| Formula | Space group | Functional | Volume at 300 K with vibrations by r2SCAN+U [Å³ per atom] | expt. |
|---|---|---|---|---|
| cupric oxide | P4$_{2}$/m, no. 84 | r²SCAN+U, at 300 K with vibrations | 10.15 | CuO (C2/c): volume = 9.85 Å³/atom (diffraction) |